DFT results

Within PET-OMat-S (machine-learned potential), Ta2Mo2AgCu3 (space group No. 99) is found to have a formation energy of 0.22 eV/atom. barium difluoride (BaF2) (space group No. 194) (under an applied pressure of 12 GPa) was studied in DFT (PBEsol), where its onset of strong absorption (10 per μm) equals 7.310 eV, its reflectance at 589 nm equals 7.847 %, its refractive index at 589 nm equals 1.778, its extinction coefficient at 589 nm equals 0.000, its refractive index at 193 nm equals 2.040 and its extinction coefficient at 193 nm equals 0.000. In the lab, BaF2 (Fm-3m) at ambient pressure shows a refractive index of 1.49 (at 325 nm). Pb3Hf2S7 (space group No. 139) was studied in SCAN+rVV10, where its hole mass (harmonic mean over directions) equals 0.895 m_e. Within PET-MAD-S 1.6 (machine-learned potential), KHgH3 (space group Pm-3m) is found to have a formation energy of 0.03 eV/atom. NiTi (space group P-3) (+2.25% shear strain between [0001] and [1-100]) was studied in DFT (PBEsol), where its calculated band gap equals 0.00 eV. Measurements on unstrained NiTi (austenite, Pm-3m) find a band gap of 0 eV (metallic, no gap). ikunolite (Bi4S3) was studied in r²SCAN+rVV10, where its volume equals 28.6 Å³/atom. Experiment gives it a volume of 27.83 Å³/atom (diffraction). Within r²SCAN+D3(BJ), Bi2SbGaS6 (space group R3m) (at 3 GPa) is found to have a hole mass (harmonic mean over directions) of 0.399 m_e. CdMg3O4 (space group No. 25) was studied in mBJ, where its electron effective mass equals 0.45 m_e. Within B1WC, SnSiN2 (space group Ima2) is found to have a calculated smallest direct gap of 2.446 eV. Li4SnSiS6 (space group No. 1) (under uniaxial strain of +1.5% in the [100] direction) was studied in HSE06 hybrid DFT, where its onset of strong absorption (10 per μm) equals 3.939 eV, its reflectance at 589 nm equals 13.41 %, its refractive index at 589 nm equals 2.155, its extinction coefficient at 589 nm equals 0.000, its refractive index at 193 nm equals 2.661 and its extinction coefficient at 193 nm equals 1.096. Ga2InPAs2 (space group No. 156) (+1.5% biaxial strain parallel to (0001)) was studied in PET-OMAD-S (machine-learned potential), where its volume equals 24.2 Å³/atom. Within SOGGA11, C8H14O4 (space group P1) (remark: doubtful) is found to have a hole mass (harmonic mean over directions) of 6.750 m_e.